HSE06 predicts that K₂Li₂TiSe₄ in C222 (+1.5% shear strain between [100] and [001]) has a computed minimum vertical band gap of 2.703 eV. LDA predicts that KLaPbF6 in P3 has a computed minimum vertical band gap of 4.978 eV. TASK predicts that 3R-MoS₂ (-2% uniaxial strain along [1-100]) has a computed minimum vertical band gap of 2.107 eV. GW (G0W0 from HSE06) predicts that GaBP₂ in P4̄m2 has a computed minimum vertical band gap of 1.738 eV. Measurements on unstrained ZrTiO4 (alloy, Pbcn) find a band gap of 3.65 eV (diffuse reflectance at room temperature). HSE06 gives ZrTiO₄ in C2 (-3% biaxial strain in the (001) plane) a computed minimum vertical band gap of 4.264 eV. rev-vdW-DF2 predicts that NbSe₂IBr in P1̄ has a computed minimum vertical band gap of 0.838 eV. HSE06 gives Pd₃HgO₆ in Cmmm a computed minimum vertical band gap of 1.222 eV. HISS predicts that AgHg₂InSe₄ in I4̄2m has a computed minimum vertical band gap of 0.768 eV and a hole effective mass mh* harmonically averaged over directions of 0.180 m_e. evGW0@r2SCAN gives LiCa₂PSe in P4/mmm (-4.5% biaxial strain in the (001) plane) a computed minimum vertical band gap of 2.834 eV. Experiment gives Zr3N4 (I-43d) a band gap of 1.6 eV (cubic (c-Zr3N4)). evGW0@r2SCAN predicts that c-Zr₃N₄ has a computed minimum vertical band gap of 1.088 eV. Experiment gives unstrained AlP (F-43m) a smallest direct gap of 3.62 eV. r2SCAN+D3(BJ)-ATM gives AlP in P4₂/mnm (+3% biaxial strain in the (100) plane, other dimensions held) a computed minimum vertical band gap of 1.958 eV. QSGW predicts that SnGe₄Si in Imm2 (at 1.5 GPa) has a computed minimum vertical band gap of 0.872 eV. r2SCAN50+SOC predicts that Hf₂PtS₆ in P3̄m1 (-2% uniaxial strain along [11-20]) has a computed minimum vertical band gap of 4.678 eV. HSE06 gives Be2SSe in P-4m2 (-1.6% uniaxial strain along [110]) a computed minimum vertical band gap of 3.619 eV. PBEsol gives KPtO6I in P312 (+0.75% biaxial strain in the (11-20) plane) a computed minimum vertical band gap of 2.111 eV. evGW0@r2SCAN predicts that MgWSe₄ in C2/c has a computed minimum vertical band gap of 0.991 eV.